Computed values

orthorhombic ordered W0.25Mo0.75S2 [Pmm2, #25], under biaxial strain of -1% in the (010) plane; PBE+D3(BJ); volume: 17.0 Å³/atom
SbVAs2Cl2 [P3m1], on the lattice of SbNbAs2Cl2; PBE+D3(BJ); computed band gap: 0.00 eV
Ta2O5 [I4/mmm], at 6 GPa; PET-OMAD-S (machine-learned potential); volume: 18.1 Å³/atom [experimental value: Ta2O5 (Pmmm) at ambient pressure: volume 12.73 Å³/atom (diffraction)]
hexagonal MgZn2O3 [P6_3mc, #186], under biaxial strain of +3% in the (10-10) plane; PBE (remark: doubtful: the differences between the cells may be largely numerical noise or rounding); electron effective mass: 0.21 m_e
ilmenite-type MnGeO3; HSE06; computed band gap: 3.53 eV
monoclinic Ta3W2Ru5 [P2/m, #10], under biaxial strain of +2% in the (001) plane, other dimensions fixed; r2SCAN; density of states within about 0.2 eV of the Fermi level: 0.574 states/eV per atom
trigonal ordered Si0.5Ge0.5 [P3m1, #156], +0.75% [1-100]/[0001] shear strain; HSE06@PBE; computed smallest direct gap: 1.137 eV
h-BN [P63/mmc], at 1 GPa; PBE; electron effective mass: 0.48 m_e